{"compound": "AlGaHf4Ni4Sb2", "space_group": "I-4, tetragonal", "method": "r²SCAN", "remark": "doubtful", "mean electron mass [m_e]": 0.58}
{"compound": "LaNiBi", "space_group": "F-43m", "system": "+1.2% shear strain between [001] and [110]", "method": "AM05", "energy relative to the unstrained cell [meV/atom]": 0.309, "shear stress [GPa]": 0.345}
{"compound": "SeTe3Zn4", "space_group": "Cm, monoclinic", "method": "Stillinger-Weber (force field)", "shear modulus (Hill average) [GPa]": 10.26, "Young's modulus (Hill average) [GPa]": 28.57, "highest zone-centre vibration of the computed cell [cm⁻¹]": 300.7, "energy of mixing from ZnSe and ZnTe in the I4/m structure [meV/atom]": 4.682, "Poisson's ratio (Hill average)": 0.392, "longitudinal speed of sound in a polycrystal [km/s]": 3.678}
{"compound": "lanthanum orthoniobate", "space_group": "I4_1/a, tetragonal", "method": "MS-B86bl", "energy of formation [eV/atom]": -3.10}
{"compound": "GeIn4S3", "space_group": "I4/mmm, tetragonal", "method": "N12", "energy of formation [eV/atom]": -0.19}
{"compound": "Ge5Si3", "space_group": "Pm, monoclinic", "system": "+3.6% biaxial strain in the (001) plane", "method": "GFN1-xTB (tight binding)", "remark": "without LO-TO splitting", "top optical phonon [cm-1]": 312}
{"compound": "LaPdGa2Si", "space_group": "Imm2", "method": "r2SCAN+SOC", "volume [Å³/atom]": 19.0}
{"compound": "chalcopyrite AgInSe2", "space_group": "I-42d", "method": "optPBE-vdW", "remark": "without LO-TO splitting", "top optical phonon [cm-1]": 191, "experimental value": "highest zone-centre phonon 219 cm⁻¹ (single crystal, polarised far-infrared reflectivity at room temperature)"}
{"compound": "Al2GaN3", "space_group": "P6_3mc, hexagonal", "system": "-1% biaxial strain in the (0001) plane", "method": "PET-OMat-S (machine-learned potential)", "volume [Å³/atom]": 10.8}
{"compound": "tantalum(II) oxide", "space_group": "P4/nmm, tetragonal", "system": "+2.4% uniaxial strain along [001]", "method": "r²SCAN", "lattice constant a [Å]": 2.834, "lattice constant c [Å]": 5.770, "density [g/cm³]": 14.11, "mean distance to the nearest neighbour [Å]": 2.178, "shortest distance from Ta to its first shell of neighbours [Å]": 2.178, "longest distance from Ta to its first shell of neighbours [Å]": 2.509}
{"compound": "AgSn", "space_group": "Cmcm", "method": "r²SCAN", "volume [Å³/atom]": 22.2}
{"compound": "Au2GeO3", "space_group": "Cc, monoclinic", "method": "GGA-PBEsol", "bulk modulus [GPa]": 81}
{"compound": "CuBiW2O8", "space_group": "P1", "system": "+1% biaxial strain in the (001) plane", "method": "r²SCAN", "static permittivity": 45.5}
{"compound": "CrTa2Ti", "space_group": "P4/mmm, tetragonal", "method": "r²SCAN", "lowest optical phonon at the zone centre (negative if imaginary) [cm⁻¹]": 68.95}
{"compound": "ZrAl2", "space_group": "P6/mmm", "method": "r2SCAN+D3(BJ)-ATM", "calculated band gap [eV]": 0.00, "experimental value": "ZrAl2 (P63/mmc): band gap 0 eV (a metal, no gap)"}
{"compound": "Mo2Ti", "space_group": "Cmmm, orthorhombic", "method": "GGA-PBEsol", "remark": "without LO-TO splitting", "top optical phonon [cm-1]": 283}
{"compound": "Al2GaIn2N5", "space_group": "R3m, rhombohedral", "system": "+2% uniaxial strain along [1-100]", "method": "r²SCAN", "remark": "without LO-TO splitting", "top optical phonon [cm-1]": 830}
{"compound": "ScAgPb", "space_group": "F-43m", "method": "TM", "density of states within about 0.2 eV of the Fermi level [states/eV per atom]": 0.183, "mean Fermi velocity [10⁵ m/s]": 3.854}
{"compound": "α-MgCl2", "space_group": "R-3m", "method": "r2SCAN+D3(BJ)", "volume [Å³/atom]": 22.1, "experimental value": "volume 21.88 Å³/atom (diffraction)"}
{"compound": "Hf3OTa", "space_group": "Pm-3m, cubic", "method": "GGA-PBEsol", "density of states within about 0.2 eV of the Fermi level [states/eV per atom]": 0.528, "shear modulus (Hill average) [GPa]": 87.53, "Young's modulus (Hill average) [GPa]": 224.5, "elastic constant C11 [GPa]": 258.9, "elastic constant C12 [GPa]": 128.8, "elastic constant C44 [GPa]": 106.8}
{"compound": "BrI3Mg2", "space_group": "Pm, monoclinic", "method": "LDA", "remark": "doubtful", "mean electron mass [m_e]": 0.27}
{"compound": "TiSHI", "space_group": "R3m", "method": "RPA@r2SCAN", "energy of formation [eV/atom]": -0.87}
{"compound": "BrClIInMg", "space_group": "Pmmm, orthorhombic", "method": "HSE", "calculated band gap [eV]": 2.90}
{"compound": "CuAu-ordered AlGaN2", "system": "at 6 GPa", "method": "r²SCAN", "volume [Å³/atom]": 10.6}